{"compound": "rutile RuO2", "method": "PET-OMAD-S (machine-learned potential)", "volume [Å³/atom]": 10.3, "measured": "volume = 10.46 Å³/atom (diffraction)"}
{"compound": "Mg2Ag2In", "space_group": "P4/mbm", "method": "PBEsol", "volume [Å³/atom]": 19.4}
{"compound": "SiBi3O7", "space_group": "C2221", "method": "r²SCAN", "volume [Å³/atom]": 13.2}
{"compound": "Na4H8InBO8Cl2", "space_group": "P-4m2", "method": "PBEsol", "volume [Å³/atom]": 11.6}
{"compound": "Cr2Pd3Pt3", "space_group": "Fmmm", "method": "PBEsol", "volume [Å³/atom]": 14.2}
{"compound": "Cs4SnPb3Br12", "space_group": "I4/m", "method": "PBEsol", "volume [Å³/atom]": 38.9}
{"compound": "La2Ni2Sn", "space_group": "P4/mbm", "method": "PBEsol", "volume [Å³/atom]": 21.5}
{"compound": "Ca2LaGaN", "space_group": "Cmmm", "method": "r²SCAN", "volume [Å³/atom]": 23.8}
{"compound": "Zr4N5", "space_group": "C2/m", "method": "r²SCAN", "volume [Å³/atom]": 13.2}
{"compound": "Ga2ScAl3N4P2", "space_group": "Cm", "method": "PET-OMAD-S (machine-learned potential)", "volume [Å³/atom]": 14.3}
{"compound": "Ca2PdRh3Ge2P2", "space_group": "C2", "method": "PBEsol", "volume [Å³/atom]": 16.7}
{"compound": "KNa3Cu4S4", "space_group": "C2/m", "method": "PET-MAD-S 1.6+D3(BJ) (machine-learned potential)", "volume [Å³/atom]": 18.1}
{"compound": "Ga2Al3P5", "space_group": "Cm", "method": "r²SCAN", "volume [Å³/atom]": 20.4}
{"compound": "Mg2Pd3Sn", "space_group": "C2/m", "method": "HSE06", "volume [Å³/atom]": 16.5}
{"compound": "Hf2CoSn", "space_group": "P21/m", "method": "PBEsol", "volume [Å³/atom]": 19.0}
{"compound": "SrNiZnGe2", "space_group": "F222", "method": "r²SCAN", "volume [Å³/atom]": 18.5}
{"compound": "Zr2TaGe2", "space_group": "P4/mbm", "method": "SevenNet-0 (machine-learned potential)", "volume [Å³/atom]": 18.6}
{"compound": "InGaN2", "space_group": "Pmc21", "method": "HSE06", "volume [Å³/atom]": 13.3}
{"compound": "Au5Al", "space_group": "P-62m", "method": "PBEsol", "volume [Å³/atom]": 16.6}
{"compound": "Sb2S3", "space_group": "P21/m", "method": "r²SCAN+D3(BJ)", "volume [Å³/atom]": 25.1, "measured": "Sb2S3 (Pnma): volume = 24.22 Å³/atom (128 K, diffraction)"}
{"compound": "V2OH4", "space_group": "C2/m", "method": "r²SCAN", "volume [Å³/atom]": 7.0}
{"compound": "Ta4NbW", "space_group": "P4/mmm", "method": "r²SCAN+SOC", "volume [Å³/atom]": 17.6}
{"compound": "Sr5TeSe4", "space_group": "I4/mmm", "method": "HSE06", "volume [Å³/atom]": 32.2}
{"compound": "CoRhPtAl4", "space_group": "C2/m", "method": "PBEsol", "volume [Å³/atom]": 14.1}
{"compound": "CuAlBr4", "space_group": "C2", "method": "r²SCAN", "volume [Å³/atom]": 29.5, "measured": "CuAlBr4 (P-42c): volume = 29.04 Å³/atom (293 K, diffraction)"}
{"compound": "Bi3SbGe2O10", "space_group": "P1", "method": "r²SCAN", "volume [Å³/atom]": 14.6}
{"compound": "RuSbS", "space_group": "P21", "method": "HSE06", "volume [Å³/atom]": 18.1}
{"compound": "CuAgCdI4", "space_group": "C2", "method": "HSE06", "volume [Å³/atom]": 37.1}
{"compound": "MgTi2Ga2", "space_group": "P4/mbm", "method": "PET-MAD-S 1.6 (machine-learned potential)", "volume [Å³/atom]": 16.9}
{"compound": "Tl5BiTe4", "space_group": "C2/m", "method": "PET-MAD-S 1.6 (machine-learned potential)", "volume [Å³/atom]": 37.0}
{"compound": "Ag5Au3Sn", "space_group": "Imm2", "method": "PBEsol", "volume [Å³/atom]": 17.4}
{"compound": "Ta2RuCN2", "space_group": "Pm", "method": "PET-OMAD-S (machine-learned potential)", "volume [Å³/atom]": 11.2}